DFT results

Crystal, Symmetry, System, Method, Result, experiment
trigonal HgLiB2C2, P-3m1, at 8 GPa, PBE+D3(BJ), lattice constant a 2.729 Å; lattice constant c 8.796 Å; density 7.411 g/cm³; mean distance to the nearest neighbour 1.883 Å; shortest distance from Hg to its first shell of neighbours 2.729 Å; longest distance from Hg to its first shell of neighbours 2.729 Å, -
orthorhombic Sn7Co2La3, Cmmm, -, DFT-PBE, lattice constant a 4.638 Å; lattice constant b 27.79 Å; lattice constant c 4.644 Å, "a = 4.59, b = 27.6, c = 4.6 Å (diffraction, on the paper's own axes)"
rhombohedral Al2Ag2Co, R-3m, spins ferromagnetic, DFT-PBE, lattice constant a 2.863 Å; lattice constant c 32.21 Å; density 7.162 g/cm³; mean distance to the nearest neighbour 2.607 Å, -
MAX-phase GaTi2C, -, -, DFT-PBEsol, lattice constant a 3.047 Å; lattice constant c 13.31 Å; density 5.508 g/cm³; mean distance to the nearest neighbour 2.273 Å; shortest distance from Ti to its first shell of neighbours 2.095 Å; longest distance from Ti to its first shell of neighbours 2.095 Å, "a = 3.07, c = 13.52 Å (MAX phase)"
rhombohedral Co3RuSi4, R3, -, DFT-PBE, lattice constant a 6.382 Å; lattice constant c 7.871 Å; density 7.002 g/cm³; mean distance to the nearest neighbour 2.324 Å; shortest distance from Co to its first shell of neighbours 2.307 Å; longest distance from Co to its first shell of neighbours 2.819 Å, -
monoclinic ordered CaBr1.5Cl0.5, Pm, -1.2% uniaxial strain along [001], DFT-r2SCAN, lattice constant a 6.560 Å; lattice constant b 4.309 Å; lattice constant c 6.745 Å; density 3.097 g/cm³; mean distance to the nearest neighbour 2.827 Å; shortest distance from Cl to its first shell of neighbours 2.758 Å, -
trigonal ordered Sn0.0625Ge0.5625Si0.375, P3m1, +2.4% biaxial strain in the (0001) plane, DFT-PBE, lattice constant a 4.121 Å; lattice constant c 26.25 Å; density 4.047 g/cm³; mean distance to the nearest neighbour 2.466 Å; shortest distance from Sn to its first shell of neighbours 2.598 Å; longest distance from Sn to its first shell of neighbours 2.636 Å, -
trigonal Ge2SbGaS5, P3m1, -, rev-vdW-DF2, lattice constant a 3.768 Å; lattice constant c 15.19 Å; density 4.419 g/cm³; mean distance to the nearest neighbour 2.607 Å, -
orthorhombic ZnCdSSe, Pmm2, +1.2% uniaxial strain along [010], DFT-PBEsol, lattice constant a 4.004 Å; lattice constant b 4.102 Å; lattice constant c 5.740 Å; density 5.087 g/cm³; mean distance to the nearest neighbour 2.423 Å; shortest distance from Zn to its first shell of neighbours 2.357 Å, -
monoclinic Mn7LaO12, C2/m, -, PBE+U, lattice constant a 10.69 Å; lattice constant b 7.548 Å; lattice constant c 7.589 Å; β of the conventional cell 134.5 °, "a = 7.522, b = 7.362, c = 7.517 Å (monoclinic quadruple perovskite I2/m, 93 K, I2/m setting, neutron powder diffraction, on the paper's own axes)"
tetragonal V2ScF11, I4/mcm, -, PBE+U, lattice constant a 8.490 Å; lattice constant c 9.955 Å, -
Sr3MgPtO6, R-3c, -0.8% uniaxial strain along [1-100], DFT (LDA), lattice constant a 9.427 Å; lattice constant c 11.03 Å; density 6.752 g/cm³; mean distance to the nearest neighbour 2.134 Å; shortest distance from Mg to its first shell of neighbours 2.134 Å; longest distance from Mg to its first shell of neighbours 2.140 Å, "unstrained Sr3MgPtO6 (R-3c): a = 9.643, c = 11.111 Å (293 K, diffraction)"
Sr2HfSnO6, P4/m, +1% biaxial strain in the (001) plane, DFT-PBEsol, lattice constant a 5.752 Å; lattice constant c 4.117 Å; density 6.931 g/cm³; mean distance to the nearest neighbour 2.175 Å; shortest distance from Sr to its first shell of neighbours 2.635 Å; longest distance from Sr to its first shell of neighbours 2.876 Å, -
orthorhombic Al10Ga2Gd3, Imm2, -, PBE+U, lattice constant a 4.170 Å; lattice constant b 12.89 Å; lattice constant c 11.32 Å, -
orthorhombic ordered Sn0.5Ge0.5Se, Pmc2_1, -2% uniaxial strain along [100], rev-vdW-DF2, lattice constant a 3.950 Å; lattice constant b 4.528 Å; lattice constant c 11.29 Å; density 5.744 g/cm³; mean distance to the nearest neighbour 2.630 Å; shortest distance from Sn to its first shell of neighbours 2.784 Å, -
rutile SnO2, P42/mnm, -, DFT-PBE, lattice constant a 4.832 Å; lattice constant c 3.243 Å; density 6.612 g/cm³; mean distance to the nearest neighbour 2.092 Å; shortest distance from O to its first shell of neighbours 2.092 Å; longest distance from O to its first shell of neighbours 2.095 Å, "a = 4.737, c = 3.186 Å (rutile, 298 K), density = 6.99 g/cm³"